Computed values

| Crystal | Space group | Case | Method | Remark | Result | experiment |
|---|---|---|---|---|---|---|
| GaZnPS | R3m | temperature: 300, grain: 20 | r2SCAN+rVV10 | - | κ_L along c at 300 K (r2SCAN-BTE) 36.00 W/(m K) | - |
| AlZn2CuS4 | I-4 | - | r2SCAN+rVV10 | - | computed electronic band gap 2.20 eV | - |
| NiCu2SiO5 | C2/m | - | r2SCAN+U with independent particles and r2SCAN+U's gap, where absorption reaches 1 per μm | by direct transitions alone, 0.21 eV above the indirect gap | E(α = 1 μm⁻¹) 2.17 eV | - |
| BaSe3 | P-421m | - | r2SCAN+rVV10 | - | volume 28.2 Å^3/atom | volume 28.15 Å³/atom (diffraction) |
| half-Heusler PdMgSb | - | gap: HSE06 | Meep, on r2SCAN | - | mask's best-focus shift between two pitches 9.0 nm; dense-line contrast of the mask 95.3 % | - |
| Rh4SrSb2 | P42/mnm | - | r2SCAN+rVV10 | - | shear modulus 58 GPa; Young's modulus E 154 GPa | - |
| SnS | Pnma | - | AMSET without the carriers' screening of phonons (r2SCAN's bands fitted to HSE06's, with spin-orbit coupling) | - | relative contribution of polar optical phonons to electron scattering in the pure crystal at 600 K 95 %; AMSET n-type PF_best/PF_worst at 600 K and the optimal doping for the best axis 4.6; AMSET-calculated best-axis power factor (PF) at 600 K, maximized over electron concentration 39.4 μW/(cm K²); electrical conductivity σ calculated with AMSET for 10¹⁹ cm⁻³ electron doping at 600 K 142 S/cm; AMSET-calculated mobility at 600 K for an electron concentration of 10¹⁹ cm⁻³ 88 cm2/V·s | - |
| Al8Fe2La | Pbam | - | DFT (r2SCAN) | - | bulk elastic modulus 96 GPa | - |